formula & space group & system & method & remark & result & expt. \\
\hline
AcCu$_3$(21-30) surface & P6$_3$/mmc & - & r2SCAN & - & surface formation energy 1.00 J/m² & - \\
Ni$_8$Si(1 1 0) surface & I4/mmm & - & PBEsol & - & surface formation energy 2.56 J/m² & - \\
BiAl(BO3)2 & C2 & - & HSE06 & - & calculated bandgap 5.54 eV & - \\
CdGeN2 & Pna21 & - & HSE06 & - & calculated direct band gap 2.31 eV & - \\
Sr$_4$Cu$_2$O$_7$ & P2$_1$/c & - & r2SCAN & - & electronic part of the relative permittivity (ε$_{el}$) 6.64; min ω$_{opt}$(Γ) 94 cm-1; maximum phonon frequency ω$_{max}$ at Γ (with NAC) 700 cm-1 & - \\
ordered GeTe$_{0.875}$S$_{0.125}$ & R3m & - & HSE06 with spin-orbit coupling where it matters, averaged at 300 K, over all directions & - & average hole effective mass (HSE06) 0.30 m_e & - \\
Rh$_2$ZnGa & P4/mmm & - & r2SCAN & - & V/N 13.4 A^3/atom & - \\
Zr$_4$N$_5$ & C2/m & - & r2SCAN & - & density ρ 6.07 g/cm³; formation energy ΔE$_{cp}$ relative to the most competing phases -6 meV atom⁻¹; crystal binding energy relative to isolated atoms 7.03 eV per atom; density of states at the Fermi level 0.22 per eV per atom & - \\
MgZnTeSe & R3m & - & the study of doping limits (r2SCAN+rVV10, against HSE06's band edges) & - & n-type Fermi-level limit below E$_C$ 0.28 eV; p-type pinning energy relative to the VBM -0.37 eV & - \\
Cu2MgSiS4 & Pmn21 & interstitial H & the study of a defect (r2SCAN, against HSE06's band edges) & - & defect formation energy at mid-gap under the most favorable growth conditions 1.81 eV & - \\
PdPt6Sb & Fm-3m & (311) surface & r2SCAN & - & surface formation energy 1.55 J/m² & - \\
HoPt$_2$Si$_2$ & P4/nmm & - & r2SCAN & - & V/N 17.0 A^3/atom & - \\
BaCuSe$_2$ & P2$_1$/c & - & r2SCAN+rVV10 & - & formation energy per atom -1.22 eV per atom & - \\
spinel CuCr$_2$Se$_4$ & - & - & r2SCAN & - & density ρ 5.75 g/cm³; formation energy ΔE$_{cp}$ relative to the most competing phases -39 meV atom⁻¹; crystal binding energy relative to isolated atoms 3.71 eV per atom; density of states at the Fermi level 0.34 per eV per atom & density 5.818 g/cm³ (spinel, ceramic, X-ray density) \\
Bi$_7$RhBr$_8$ & P2$_1$/c & iron interstitial defect & the study of a defect (r2SCAN+rVV10, against HSE06's band edges) & - & defect formation energy at mid-gap under the most favorable growth conditions 1.46 eV; interstitial formation energy at mid-gap (elemental reference) 1.46 eV & - \\
Cs2NiAs2 & Cmcm & (100) surface & r2SCAN+rVV10 & - & ionization energy (IE) calculated with a semilocal XC functional 2.51 eV; electron affinity at the semilocal level 1.97 eV & - \\
Ba$_2$VO$_4$ & I4/mmm & - & r2SCAN+U & - & elastic shear modulus 51 GPa; Young's modulus 130 GPa & - \\
ordered CdSe$_{0.8}$S$_{0.2}$ & P3m1 & silver substituting for cadmium & r2SCAN+rVV10, against HSE06's band edges & - & acceptor ionisation energy (E$_A$ − E$_V$) 0.84 eV; depth of the defect's deepest level from the nearer band edge 0.73 eV & - \\
Mg$_7$MnMo$_{16}$O$_{32}$ & I-42m & - & r2SCAN+U & - & incompressibility 157 GPa & - \\
Zr$_3$N & R-3c & - & r2SCAN-L & - & formation energy per atom -0.98 eV per atom & - \\
Cs$_2$Gd$_6$N$_2$Te$_7$ & C2/m & - & r2SCAN+rVV10 & the magnetic order is undecided & maximum local magnetic moment 6.91 μB; μ_0M_s 0.00 T; ferromagnetic stabilization energy relative to the lowest competing magnetic order -2 meV per magnetic atom & - \\
Ti$_6$Fe$_7$Al$_{16}$(2 1 0) surface & Fm-3m & - & r2SCAN & - & surface formation energy 2.02 J/m² & - \\
indium monotelluride (InTe) & P6$_3$/mmc & - & HSE06+D3 & - & V/N 33.9 A^3/atom & InTe (Fm-3m): volume 29.22 Å³/atom (diffraction) \\
ordered Ba$_{0.5}$Ca$_{0.5}$TiO$_3$ & Amm2 & - & HSE06 & - & calculated direct band gap 4.28 eV & - \\